First-principles data

Within PBEsol, the (101) surface plane of Ag2In2Sn (P4/mbm, no. 127) (6.1 Å thick layer) is found to have a γ_surf of 0.53 J m-2. The (001) surface plane of ThPt2 (I4/mmm, no. 139) (21.5 Å thick layer) was studied in PET-MAD-S 1.6 (machine-learned potential), where its γ_surf equals 1.16 J m-2. Within HSE06, neutral V_Se (next to 4 Pb and 2 Sn) in PbSnSeTe (Pmm2, no. 25) (32-atom supercell, referenced to the pure elements) (remark: doubtful: it includes the strain energy of another functional's geometry) is found to have a defect formation enthalpy ΔH_f of 2.27 eV. Within mBEEF, Te_P in Y2Rh5P2 (P4/mmm, no. 123) (1 in every 8 substituted) (remark: doubtful: it includes the strain energy of another functional's geometry) is found to have a ΔE_sub of 1.76 eV. Ru2AgCu3 (Amm2, no. 38) was studied in SevenNet-0 (machine-learned potential), where its atomic volume equals 13.9 A^3/atom. Ge3Bi10Se2Te21 (P3) (close pair) was studied in SevenNet-0 (machine-learned potential) (remark: doubtful: it includes the strain energy of another functional's geometry), where its E_int of the pair (< 0 for attraction) equals 0.476 eV. Within PBEsol, Ca_Sr in Ba2SrTeO6 (R-3, no. 148) (1 in every 4 substituted) is found to have a calculated largest E_g near the Fermi energy of 3.419 eV and a calculated gap between the highest occupied and lowest unoccupied levels of 3.419 eV. A15 V3Ir was studied in vdW-DF-cx, where its D(E) averaged from about 0.4 eV below to about 0.4 eV above E_F equals 0.827 states/eV per atom. Within r2SCAN+rVV10, neutral Se_As in a sheet of MnAsSe4 (36-atom supercell, referenced to the pure elements) (remark: doubtful: it includes the strain energy of another functional's geometry) is found to have a defect formation enthalpy ΔH_f of 0.71 eV. Within r²SCAN, Ga_Si in UNi2Si2 (Fmmm, no. 69) (1 in every 12 substituted) is found to have a D(E) averaged from about 0.4 eV below to about 0.4 eV above E_F of 0.684 states/eV per atom, a spin polarization near the Fermi level of -0.27 %, a net μ_spin per cell of 0.205 μ_B and a max. atomic spin moment m_s of 2.197 μ_B. Au substituting for Al in AgAlO2 (P63/mmc) (1 in 8) was studied in HSE06, where its calculated largest E_g near the Fermi energy equals 0.970 eV and its calculated gap between the highest occupied and lowest unoccupied levels equals 0.000 eV. In the lab, undoped AgAlO2 (Pna21) shows a band gap of 2.95 eV (powder). Within LDA, the (11-20) surface of Zr3C (R-3m) (4.9 Å film) is found to have a workfunction of 3.50 eV.